AlF6Ni (R-3) was studied in LAK, where its largest on-site spin moment equals 2.262 μB.
ZrPdGe2 (P4/nmm) was studied in PBEsol, where its bulk resistivity at room temperature equals 32.7 μΩ cm.
Within N12, Al2As3B (P3m1) (+1% uniaxial strain along [0001]) is found to have a V/N of 19.4 Å³ per atom.
Within HSE06, AsSnSr4 (Cmcm) is found to have a calculated band gap of 0.00 eV.
Within PBEsol, ordered Al0.75Ga0.25P0.25As0.25Sb0.5 (Amm2) (remark: doubtful: the gap is so narrow that the bands may be inverted) is found to have a m_e* of 0.09 mₑ.
lead hafnate (R3m) was studied in BLYP, where its V/N equals 15.2 Å³ per atom. Experimentally, PbHfO3 (Pbam) has a volume of 14.10 Å³/atom (100 K, diffraction).
Within TPSS, AgCdLiSe3SiTe (P1) (remark: doubtful: it includes the strain energy of another functional's geometry) is found to have an enthalpy of formation of -0.51 eV per atom.
Within PBEsol, C3NbSiW (P3m1) (+0.8% biaxial strain in the (10-10) plane) is found to have a V/N of 12.4 Å³ per atom.
LiGaSe2 (I-42d) was studied in LDA, where its m_e* equals 0.23 mₑ.
Within HSE06, ordered LiNbSe1.5S0.5 (P3m1) is found to have a calculated min. direct gap of 1.498 eV.
Cu3NbRu3Ta2Ti3 (Cmm2) was studied in PBEsol, where its density of states within about 0.4 eV of the Fermi energy equals 0.698 states/eV per atom, its G_VRH equals 70.93 GPa, its VRH-averaged elastic modulus E equals 190.9 GPa, its Poisson's ratio (Hill) equals 0.346, its aggregate compressional wave velocity V_P equals 5.381 km/s and its v_t (polycrystal) equals 2.612 km/s.
LaLiS8Y4 (I-4) was studied in PBEsol, where its m_e* equals 0.53 mₑ.